Ag$_5$LiGe$_2$ (Pm); DFT-PBEsol; D(E) averaged from about 0.2 eV below to about 0.2 eV above E$_F$ 0.269 states/eV per atom
NiPd$_2$PtSi$_4$ (Pm), -1% biaxial strain in the (010) plane; BLYP; D(E) averaged from about 0.2 eV below to about 0.2 eV above E$_F$ 0.251 states/eV per atom
AuAg$_3$Mg$_4$ (Im-3m), -2.25% biaxial strain in the (001) plane; PBEsol+SOC; D(E) averaged from about 0.2 eV below to about 0.2 eV above E$_F$ 0.285 states/eV per atom
La2CoAlO6 (P4/mmm); DFT-PBEsol; atomic volume 10.7 Å3/atom
FeNiPBr, isolated sheet, -0.8% uniaxial strain in its plane, at right angles to a shortest lattice vector; PET-OMat-S (machine-learned potential); strain-induced change in total energy 0.203 meV atom⁻¹; 2D uniaxial stress σ (positive in tension) -0.239 N/m
Nb$_2$KRbO$_6$ (P4/mmm), +1.6% uniaxial strain along [001], other dimensions held; DFT-r2SCAN; mean nearest-neighbor separation 2.182 Å; shortest center-to-vertex distance in the Rb coordination polyhedron 2.842 Å; longest Rb bond length in the first coordination shell 2.875 Å
ZnNaHBr$_2$ (Pmmm), at 15 GPa; DFT-PBEsol; hole effective mass m$_h$* harmonically averaged over directions 0.658 m_0
Al$_2$In$_2$N$_3$P (Pmm2); rev-vdW-DF2; atomic volume 15.2 Å3/atom
Ni$_2$PtCo$_2$ (R3m), -1.2% biaxial strain in the (0001) plane; DFT-PBEsol (remark: doubtful); strain-induced change in total energy 5.766 meV atom⁻¹
NiCoFeMn (Pmm2), -1.6% biaxial strain in the (001) plane; DFT-PBEsol (remark: doubtful); strain-induced change in total energy 9.542 meV atom⁻¹
Ni$_6$FeMn (P4/mmm); MACE-MPA-0 (machine-learned potential); atomic volume 11.3 Å3/atom
In$_3$P$_2$As (I-4m2); PBEsol+D3; atomic volume 26.3 Å3/atom
InGa2P3 (Imm2); GFN1-xTB (tight binding); atomic volume 23.4 Å3/atom
ZnCdS$_2$ (P3m1), +1.2% biaxial strain in the (10-10) plane; revPBE; atomic volume 24.3 Å3/atom
SiO$_2$ (I4/mmm), +1.5% biaxial strain in the (001) plane, other dimensions held; non-SCC DFTB (tight binding); strain-induced change in total energy 6.663 meV atom⁻¹; direction-averaged in-plane stress σ$_{ip}$ (positive for tension) 4.163 GPa
TiO2(B) (C2/m); Buckingham (force field); G$_H$ 52.57 GPa; Young's modulus (Voigt–Reuss–Hill average) 144.0 GPa; vs measured: TiO2 (rutile, P42/mnm): shear modulus 112.4 GPa (ultrasonic); TiO2 (tetragonal): Young's modulus 283 GPa
CuNaH$_2$S$_2$ (Pccm), -0.5% biaxial strain in the (010) plane; DFT-PBE; m$_e$* 0.34 m_0
CuAu-ordered AlGaAs2 (P-4m2); DFT-PBE; formation energy from the elements -0.42 eV atom⁻¹
VSiC2 (P3m1), spins ferromagnetic; DFT-PBE; formation energy from the elements 0.07 eV atom⁻¹
SnSi$_3$CGe$_3$ (Cm); DFT-PBE; shortest center-to-vertex distance in the C coordination polyhedron 1.912 Å; longest C bond length in the first coordination shell 1.920 Å
Al$_2$GaInSb$_4$ (Pm); PBE+D4; formation energy from the elements -0.07 eV atom⁻¹
zinc-blende AlP (F-43m), +1.6% biaxial strain in the (111) plane; DFT-PBE; calculated direct band gap 2.745 eV; vs measured: unstrained AlP (F-43m): smallest direct gap 3.62 eV
PtZrSe$_4$ (P-3m1), -2% uniaxial strain along [11-20]; PBE+D3(BJ); atomic volume 22.0 Å3/atom
SiGe (Cm); DFT-PBE (remark: without LO-TO splitting); ω$_{max}$(Γ) 465 cm-1; vs measured: Si0.5Ge0.5 (diamond-type random alloy, Fd-3m): highest zone-centre phonon 490 cm⁻¹ (film, 300 K, Raman scattering)
GaIn$_5$Sb$_6$ (Pm), -1.2% uniaxial strain along [010]; PET-OMAD-S (machine-learned potential); strain-induced change in total energy 0.780 meV atom⁻¹; axial stress under uniaxial loading (tensile positive) -0.647 GPa
wurtzite InN (P63mc); DFT-PBEsol; lowest optical phonon frequency at Γ (imaginary shown as negative) 83.58 cm-1
Sn$_3$GeTe$_3$Se (R3m), -1% biaxial strain in the (0001) plane; DFT-PBE; atomic volume 31.3 Å3/atom
LiBSe2 (Cm), at 15 GPa; DFT-PBE; calculated band gap 0.00 eV
Zr$_3$GeO$_8$ (I-42m), +0.5% uniaxial strain along [100]; DFT-PBE; atomic volume 11.2 Å3/atom; vs measured: unstrained Zr3GeO8 (I-42m): volume 10.91 Å³/atom (diffraction)
PbHfSr$_2$O$_6$ (P4/m); MACE-MPA-0 (machine-learned potential); G$_H$ 75.44 GPa; Young's modulus (Voigt–Reuss–Hill average) 190.4 GPa; elastic stiffness coefficient c$_{11}$ 205.6 GPa; elastic stiffness coefficient c$_{12}$ 84.34 GPa; elastic stiffness coefficient c$_{13}$ 86.00 GPa; elastic stiffness coefficient c$_{33}$ 287.4 GPa
Zn$_3$CaS$_4$ (Amm2); WC (remark: doubtful: it includes the strain energy of another functional's geometry); formation energy from the elements -0.99 eV atom⁻¹
K2O6BrCl (Cm); DFT-PBE; calculated direct band gap 3.557 eV